First-principles data

Calculations on Mo5TiN6 (P-3m1, #164) (in the unit cell of Hf5TiN6) with LDA yield a theoretical E_gap of 0.0 eV.
Calculations on ZnGaAlO4 (R3m, #160) (strained +3.38% in shear between [11-20] and [1-100]) with LDA (remark: doubtful) yield a directionally averaged hole effective mass (harmonic mean) of 1.238 m_e.
Calculations on ordered W0.25Mo0.75Te2 (Pmm2, #25) with r2SCAN+rVV10 (remark: doubtful: two programs disagree under rev-vdW-DF2) yield a directionally averaged hole effective mass (harmonic mean) of 1.361 m_e.
Calculations on titanium mononitride (TiN) (Fm-3m, #225) (in the unit cell of ZrN) with MACE-MPA-0 (machine-learned potential) yield a Voigt–Reuss–Hill shear modulus of 62.14 GPa, an E_VRH of 152.4 GPa, a stiffness matrix element C11 of 125.5 GPa, a stiffness matrix element C12 of 76.30 GPa, a stiffness matrix element C44 of 113.4 GPa and a ν (Hill average) of 0.226. As measured, unstrained TiN (cubic, Fm-3m) has a shear modulus of 192 GPa, a Young's modulus of 370 GPa and a Poisson's ratio of 0.19.
With optB88-vdW, we obtain for Ge5HfN8 (I-4, #82) (remark: doubtful: it includes the strain energy of another functional's geometry) a ΔH_f of -0.3 eV/atom.
With PBE, we obtain for Al2TaNbN4O2 (P1, #1) a volume of 17 Å³ per atom.
Calculations on lithium indium oxide (LiInO2) (P4/mmm, #123) (15 GPa) with rev-vdW-DF2 yield a DOS near E_F (about ±0.2 eV) of 0.059 states/eV per atom.
With PBE+D3(BJ), we obtain for NbPtSe2Te2 (P2/m) (at 2 GPa) a longest Te bond length in the first coordination shell of 2.754 angstrom and a volume strain ε_V of -4.116 %.
With PBEsol, we obtain for HgZnSTe (P3m1, #156) (6 GPa) a volume of 24 Å³ per atom.
Calculations on an ultrathin sheet of tungsten diselenide (WSe2) (+0.5% in-plane biaxial strain) with HSE03 yield a theoretical lowest direct bandgap of 1.767 eV.
With PBEsol, we obtain for CsYNi4As4 (C2/m) a DOS near E_F (about ±0.2 eV) of 0.615 states/eV per atom.
With PBE+D3(BJ), we obtain for PbAl2SiO6 (P-3m1, #164) an a-axis length of 3.006 angstrom, a c lattice constant of 14.77 angstrom, a theoretical density of 5.536 g/cm3 and an average nearest-neighbor distance ⟨d_NN⟩ of 1.872 angstrom.
Calculations on GeSi11 (Pmm2) with GLLB-SC yield a theoretical E_gap of 1.0 eV.
Calculations on anatase-type zirconium dioxide with SevenNet-0 (machine-learned potential) yield a relative total energy (Pnma phase taken as zero) of -135.0 meV/atom.
With PBE, we obtain for CoSe (P63/mmc) a volume of 15 Å³ per atom. When it is measured, the volume is 15.12 Å³/atom (diffraction).
Calculations on K4NaCl5 (C2/m) (-1% biaxial strain in the (001) plane) with SevenNet-l3i5+D3(BJ) (machine-learned potential) yield a strain energy of 0.684 meV/atom and an average in-plane stress (tensile positive) of -0.388 GPa.
With LDA, we obtain for stannous oxide (SnO) (Pmn21, #31) ((010)-plane biaxial strain: +1.2%) a lowest ω_opt(Γ) (< 0 if imaginary) of 99.62 1/cm.
Calculations on MnFe2Co4Ni5 (Pmmm, #47) (+2.4% uniaxial deformation along [001]) with vdW-DF yield a magnetization M of 1.4 μB per atom.
With PET-OMat-S (machine-learned potential), we obtain for Fe3Ni3Se4 (Cm, #8) a lowest ω_opt(Γ) (< 0 if imaginary) of 66.18 1/cm.
With PBEsol, we obtain for ordered W0.25Mo0.75C (P63/mmc, #194) (+2.4% equibiaxial strain in (0001), other strain components zero) a DOS near E_F (about ±0.4 eV) of 0.370 states/eV per atom, a strain energy of 28.25 meV/atom and an average in-plane stress (tensile positive) of 17.46 GPa.
With PBEsol, we obtain for Ga7PAs6 (R3, #146) a compression modulus of 72 GPa.
Calculations on MgZnSn2O6 (Pm) (+0.5% uniaxial strain along [010]) with vdW-DF yield an electron band mass of 0.18 m_e.
With PBE, we obtain for AuCu9Ga2 (P3m1, #156) ((0001)-plane biaxial strain: -1.6%) a theoretical E_gap of 0.0 eV.
Calculations on PtNi5 (Pmmm, #47) with MEAM (force field) yield a volume of 12 Å³ per atom.
With PBE, we obtain for cubic perovskite BTO a theoretical E_gap of 1.9 eV. Experiment gives it a band gap of 3.41 eV (thermal gap from high-temperature equilibrium conductivity (above 600 C), conductivity minimum vs PO2).
With r2SCAN, we obtain for Ti2CN (Cmmm) an a-axis length of 6.069 angstrom, a lattice parameter b of 12.14 angstrom, a c lattice constant of 4.269 angstrom, a theoretical density of 5.141 g/cm3, an average nearest-neighbor distance ⟨d_NN⟩ of 2.128 angstrom and a shortest Ti–neighbor distance in the first coordination shell of 2.116 angstrom.
Calculations on WReS3Se (P3m1, #156) with PBE+D3(BJ) yield a compression modulus of 51 GPa.
Calculations on alpha-sodium manganese dioxide (C2/m, #12) with PET-OMat-S (machine-learned potential) (remark: not the ground state) yield a volume of 11 Å³ per atom. Measurements on it find a volume of 10.70 Å³/atom (diffraction).
With r2SCAN+rVV10, we obtain for FePd (R-3m) (remark: doubtful: it includes the strain energy of another functional's geometry) a ΔH_f of 0.0 eV/atom.
Calculations on Mo12Pt2AgAl (P2/m, #10) with EAM (force field) yield a Voigt–Reuss–Hill shear modulus of 106.5 GPa, an E_VRH of 277.3 GPa, a ν (Hill average) of 0.302, a longitudinal sound velocity v_l (polycrystalline) of 5.927 km s⁻¹, a transverse acoustic velocity v_T in polycrystalline form of 3.155 km s⁻¹ and a θ_D^el of 414.2 K.
Calculations on TiO2 (Fd-3m) (at 4.5 GPa) with PW91 yield a theoretical lowest direct bandgap of 3.434 eV. When TiO2 (anatase, I41/amd) at ambient pressure is measured, the smallest direct gap is 3.5 eV.
With PBEsol, we obtain for Hf2Zr2AuCu (C2/m, #12) ((010)-plane biaxial strain: -1.5%) a volume of 19 Å³ per atom.